Al3NP2 (space group P3m1) by WC => polycrystalline shear modulus in the Voigt-Reuss-Hill approximation 47.32 GPa, VRH Young's modulus 123.1 GPa, stiffness matrix element C11 162.3 GPa, stiffness matrix element C12 69.08 GPa, stiffness matrix element C13 59.91 GPa, stiffness matrix element C33 231.6 GPa
FeRuZrSi (space group F-43m) by DFT-PBEsol => polycrystalline shear modulus in the Voigt-Reuss-Hill approximation 103.5 GPa, VRH Young's modulus 269.9 GPa, stiffness matrix element C11 401.3 GPa, stiffness matrix element C12 142.2 GPa, stiffness matrix element C44 89.12 GPa
W5Al (space group C2/m) by PET-OMat-S (machine-learned potential) => polycrystalline shear modulus in the Voigt-Reuss-Hill approximation 101.8 GPa, VRH Young's modulus 269.1 GPa, Poisson's ratio from the Hill-averaged bulk and shear moduli 0.322, polycrystalline longitudinal sound velocity 4.860 km/s, aggregate shear-wave velocity VS 2.492 km/s, ΘD (elastic) 330.0 K
Ca3ZnO (space group Pm-3m) by PET-OMat-S (machine-learned potential) => polycrystalline shear modulus in the Voigt-Reuss-Hill approximation 22.78 GPa, VRH Young's modulus 58.54 GPa, stiffness matrix element C11 61.40 GPa, stiffness matrix element C12 37.46 GPa, stiffness matrix element C44 34.98 GPa, Poisson's ratio from the Hill-averaged bulk and shear moduli 0.285
Co4VGe6 (space group I-42m) by PET-OMat-S (machine-learned potential) => polycrystalline shear modulus in the Voigt-Reuss-Hill approximation 58.27 GPa, VRH Young's modulus 153.6 GPa, stiffness matrix element C11 236.4 GPa, stiffness matrix element C12 76.74 GPa, stiffness matrix element C13 99.97 GPa, stiffness matrix element C33 242.5 GPa
Bi2Mg7 (space group P-31m) by PET-MAD-S 1.6 (machine-learned potential) => polycrystalline shear modulus in the Voigt-Reuss-Hill approximation 16.25 GPa, VRH Young's modulus 43.36 GPa, stiffness matrix element C11 65.33 GPa, stiffness matrix element C12 36.69 GPa, stiffness matrix element C13 29.47 GPa, stiffness matrix element C33 70.77 GPa
Mg3Cu2Zn (space group Cmmm) by PET-OMAD-S (machine-learned potential) => polycrystalline shear modulus in the Voigt-Reuss-Hill approximation 31.35 GPa, VRH Young's modulus 81.05 GPa, Poisson's ratio from the Hill-averaged bulk and shear moduli 0.293, polycrystalline longitudinal sound velocity 4.774 km/s, aggregate shear-wave velocity VS 2.584 km/s, ΘD (elastic) 343.3 K
Pd2LuSb (space group Fm-3m) by MACE-MPA-0 (machine-learned potential) (remark: doubtful: the cell is unstable against strain in DFT) => polycrystalline shear modulus in the Voigt-Reuss-Hill approximation 22.10 GPa, VRH Young's modulus 62.29 GPa, stiffness matrix element C11 123.2 GPa, stiffness matrix element C12 109.6 GPa, stiffness matrix element C44 45.84 GPa, Poisson's ratio from the Hill-averaged bulk and shear moduli 0.409
BiBa2AsO6 (space group Fm-3m) by DFT-PBEsol => polycrystalline shear modulus in the Voigt-Reuss-Hill approximation 67.06 GPa, VRH Young's modulus 173.4 GPa, Poisson's ratio from the Hill-averaged bulk and shear moduli 0.293, polycrystalline longitudinal sound velocity 5.504 km/s, aggregate shear-wave velocity VS 2.977 km/s, ΘD (elastic) 406.9 K
In3AlAu2Ag10 (space group Pmmm) by MACE-MPA-0 (machine-learned potential) => polycrystalline shear modulus in the Voigt-Reuss-Hill approximation 19.33 GPa, VRH Young's modulus 53.65 GPa, Poisson's ratio from the Hill-averaged bulk and shear moduli 0.388, polycrystalline longitudinal sound velocity 3.195 km/s, aggregate shear-wave velocity VS 1.368 km/s, ΘD (elastic) 173.9 K
Ru7GeSi6 (space group P4/mmm) by MACE-MPA-0 (machine-learned potential) => polycrystalline shear modulus in the Voigt-Reuss-Hill approximation 110.9 GPa, VRH Young's modulus 296.3 GPa, stiffness matrix element C11 532.0 GPa, stiffness matrix element C12 182.8 GPa, stiffness matrix element C13 195.2 GPa, stiffness matrix element C33 502.9 GPa
Mo8Cr (space group I4/mmm) by MACE-MPA-0 (machine-learned potential) => polycrystalline shear modulus in the Voigt-Reuss-Hill approximation 110.2 GPa, VRH Young's modulus 294.5 GPa, stiffness matrix element C11 509.4 GPa, stiffness matrix element C12 200.3 GPa, stiffness matrix element C13 195.5 GPa, stiffness matrix element C33 501.6 GPa
B1 CaO by DFT (LDA) => polycrystalline shear modulus in the Voigt-Reuss-Hill approximation 86.37 GPa, VRH Young's modulus 211.6 GPa, stiffness matrix element C11 259.1 GPa, stiffness matrix element C12 62.67 GPa, stiffness matrix element C44 79.27 GPa [experiment: shear modulus 81.2 GPa (cubic), Young's modulus 181 GPa (polycrystal, 273 K), C11 226.2 GPa (B1, single crystal, 295 K), C12 60 GPa (lime, single crystal, 298 K), C44 81 GPa (single crystal, single-crystal ultrasonics)]
tetragonal InTlTe2 by DFT-PBEsol => polycrystalline shear modulus in the Voigt-Reuss-Hill approximation 15.69 GPa, VRH Young's modulus 39.42 GPa, stiffness matrix element C11 40.61 GPa, stiffness matrix element C12 17.69 GPa, stiffness matrix element C13 16.75 GPa
SrY2H8 (space group P4/mmm) by vdW-DF-C09 => polycrystalline shear modulus in the Voigt-Reuss-Hill approximation 27.64 GPa, VRH Young's modulus 68.15 GPa, stiffness matrix element C11 83.46 GPa, stiffness matrix element C12 30.19 GPa, stiffness matrix element C13 20.52 GPa, stiffness matrix element C33 74.76 GPa
Ni2Fe2CoMn (space group P2/m) by PET-OMat-S (machine-learned potential) => polycrystalline shear modulus in the Voigt-Reuss-Hill approximation 86.80 GPa, VRH Young's modulus 192.6 GPa, Poisson's ratio from the Hill-averaged bulk and shear moduli 0.109, polycrystalline longitudinal sound velocity 4.781 km/s, aggregate shear-wave velocity VS 3.166 km/s, ΘD (elastic) 464.3 K